DFT results

Hg15Cd16NiO16Se16 (P1); r²SCAN; shear modulus: 14 GPa; Young's modulus: 40 GPa
cubic Ga₈As₇N (F-43m); r²SCAN; shear modulus: 47 GPa; Young's modulus: 117 GPa
LiInTeS (I212121); r2SCAN+rVV10; formation energy: -0.9 eV per atom
mawbyite (PbFe₂(AsO₄)₂(OH)₂); r2SCAN+U; volume: 12 Å³ per atom; vs measured: volume = 11.50 Å³/atom (diffraction)
tetragonal BeSiP₂ (I-42d); r2SCAN+rVV10; shear modulus: 76 GPa; Young's modulus: 183 GPa
cubic YbPd₃B (Pm-3m); r2SCAN+rVV10; formation energy: -0.6 eV per atom
rhombohedral ZnGaAsS (R3m); GGA-PBEsol; density: 4.78 g/cm³; energy above competing phases: 39 meV/atom
rhombohedral Ti₂Cr₂C₃ (R-3m); GGA-PBEsol; density: 5.71 g/cm³; energy above competing phases: 75 meV/atom; states at Fermi level: 0.67 per eV per atom
cubic Hf₃ZrC₄ (Pm-3m); r2SCAN+rVV10; magnetic moment: 0.0 μB per atom
wurtzite mercury sulfide; r2SCAN+rVV10; theoretical band gap: 0.0 eV; vs measured: HgS (α (cinnabar, hexagonal), P3121): band gap = 2.0 eV
MnMo3Sb4O4F36 (P1); r2SCAN+U+rVV10; shear modulus: 10 GPa; Young's modulus: 26 GPa
orthorhombic Co₇Ni₃ (Amm2); r²SCAN; density: 9.22 g/cm³; energy above competing phases: 10 meV/atom; cohesive energy: 4.72 eV/atom; states at Fermi level: 0.67 per eV per atom
triclinic Hg₈Cd₃WTe₁₂ (P1), (01-1)-oriented surface; r2SCAN+rVV10 (remark: perhaps lowered by a distortion); surface energy: 0.3 J/m²
Pd2AgAl (P4/mmm); r²SCAN; shear modulus: 52 GPa; Young's modulus: 139 GPa
monoclinic Ba₂W₂N₅ (P2₁/c), (001)-oriented surface; r²SCAN; work function: 2.8 eV
CoPt7 (Fm-3m); r²SCAN; volume: 15 Å³ per atom
cubic FeCo₇ (Fm-3m), interstitial Be atom; r²SCAN; binding energy of one added Be atom: -2.46 eV; volume that one added Be atom takes up: 8.1 Å³; change of the cell's net moment with one Be atom added: -0.97 μB
orthorhombic Zr₃TaSi₂ (Fmm2), (131)-oriented surface; r²SCAN; surface energy: 2.2 J/m²
tetragonal HfNbSn (I4/mmm), (100)-oriented surface; the study of adsorption in HSE06+D4 (starting from r2SCAN's structures); adsorption energy of H by HSE06+D4: -1.629 eV
orthorhombic Ba₆Mn₅O₁₆ (Cmce); r2SCAN+rVV10; density: 6.09 g/cm³; energy above competing phases: 0 meV/atom; cohesive energy: 5.55 eV/atom
monoclinic Sr₂Cd₃Ga (Cm); r²SCAN; density: 5.84 g/cm³; energy above competing phases: 15 meV/atom; cohesive energy: 2.03 eV/atom; states at Fermi level: 0.44 per eV per atom
monoclinic InGa₃N₄ (Cm), (10-1)-oriented surface; band alignment in G0W0 (on r2SCAN's bands) (remark: from the mean of two faces 1.0 eV apart); ionisation energy by G0W0: 6.57 eV; electron affinity by G0W0: 4.22 eV; margin for making hydrogen at pH 7 by G0W0: -0.19 eV; margin for making oxygen at pH 7 by G0W0: 1.31 eV; limiting margin for splitting neutral water by G0W0 at the most stable face: -0.19 eV
hexagonal ScTi (P-6m2); r2SCAN+rVV10; shear modulus: 38 GPa; Young's modulus: 97 GPa
antiperovskite La₃AlC; r2SCAN+rVV10; magnetic moment: 0.0 μB per atom